compound, space group, system, method, remark, result, measured
KGeI3, Pm-3m, -, PET-MAD-S 1.6 (machine-learned potential), -, V/N 41.0 Å³ per atom, -
pyrite-type PdAs2, -, -, WC, -, V/N 18.3 Å³ per atom, volume = 17.87 Å³/atom (diffraction)
trigonal Co3NiSiPb, P3m1, -, DFT-PBE, -, net magnetic moment μ 0.40 Bohr magnetons per atom, -
orthorhombic Sr2SCl2, Ibam, -, DFT (LDA), doubtful: it relaxed to a cell whose proportions differ from the given one's by over 8%, directional harmonic mean hole mass ⟨1/m_h*⟩⁻¹ 1.221 mₑ, -
trigonal ordered Ga0.5Al0.5P0.5Sb0.5, P3m1, -, DFT-PBEsol, -, V/N 24.4 Å³ per atom, -
tetragonal Ga2InAs3, I-4m2, -, DFT-PBEsol, -, lattice constant a 4.101 Å; c 17.46 Å; density 5.417 g/cm³; average nearest-neighbour interatomic distance 2.491 Å, -
rhombohedral ordered Cd0.5Zn0.5S, R3m, uniaxial [0001] strain of -1.6%, DFT-PBEsol, -, V/N 21.8 Å³ per atom, -
monoclinic NaOH, P21/m, biaxially strained by +2% in the (001) plane, hybrid DFT (HSE06), -, calculated E_g 4.77 eV, -
rhombohedral ordered Ga0.2Al0.8As, R3m, biaxially strained by -0.5% in the (11-20) plane, DFT-PBEsol, -, strain energy 0.570 meV/atom; ⟨σ_∥⟩ (tension positive) -0.755 GPa, -
trigonal ScLaO3, P-3m1, -, DFT-PBEsol, without LO-TO splitting, maximum zone-center phonon frequency (no LO-TO splitting) 623 cm-1, -
tetragonal Hf2YKO6, P4/mmm, -, TPSS, -, directional harmonic mean hole mass ⟨1/m_h*⟩⁻¹ 1.554 mₑ, -
hexagonal ordered Ge1.5Si1.5N4, P-6, -, DFT (r2SCAN), doubtful: it includes the strain energy of another functional's geometry, E_f -0.71 eV/atom, -
In2NSb, P3m1, on the lattice of In2NAs, DFT (LDA), -, calculated E_g 0.00 eV, -
tetragonal Pd3Fe, P4/mmm, with the lattice vectors of FeCo3, DFT-PBEsol, -, average electron speed at the Fermi level 4.128 10⁵ m/s; near-E_F spin polarization 23.12 %; largest atomic spin magnetic moment 2.259 μ_B; directionally averaged bare plasma frequency 8.165 eV; basal-plane Drude plasma energy ħω_p 8.680 eV; Drude plasma energy ħω_p along the c axis 7.024 eV, "unstrained Pd3Fe (AuCu3 type, Pm-3m): ordered moment = 2.73 μB (for Fe, literature value, atomic order possibly incomplete)"
rhombohedral Sb, R-3m, +2.4% biaxial strain in the (0001) plane, revPBE, doubtful, D(E) averaged from about 0.2 eV below to about 0.2 eV above E_F 0.062 states/eV per atom, -
cinnabar-type CdTe, -, -, Stillinger-Weber (force field), -, V/N 32.1 Å³ per atom, CdTe (F-43m): volume = 34.01 Å³/atom (diffraction)